crystal	space group	case	theory	remark	result	observed
rhombohedral Be2Zn2Se3Te	R3m, rhombohedral	-	PET-OMAD-S (machine-learned potential)	-	heat of formation -0.59 eV/atom	-
cubic TiNiCuAl	F-43m, cubic	-	HSE06	without LO-TO splitting	ω_max(Γ) 310 cm-1	-
cubic Sc2AuCu	Fm-3m, cubic	-	r2SCAN	-	min. optical phonon freq. at Γ (imag. as negative) 57.26 cm-1	-
monoclinic Ag2CdSiSe3Te	Cm, monoclinic	-	HSE06	-	cell volume per atom 27.3 A^3/atom	-
tetragonal NiFeSe2	P-4m2, tetragonal	-	rVV10	not the ground state	min. optical phonon freq. at Γ (imag. as negative) 114.3 cm-1	-
orthorhombic RbSr2TaO5	Immm, orthorhombic	-	GW (G0W0@HSE06)	-	calculated band-gap energy 5.73 eV	-
tetragonal Sr2Fe2OS2F2	I4/mmm, tetragonal	-	TM	doubtful: it includes the strain energy of another functional's geometry	heat of formation -2.18 eV/atom	-
monoclinic hafnium trisulfide	P2_1/m, monoclinic	[010] axis strained uniaxially by -1.5%	MN15-L	-	calculated band-gap energy 1.42 eV	unstrained HfS3 (monoclinic P2_1/m, P21/m): band gap 2.45 eV (single crystal, UV-VIS absorption)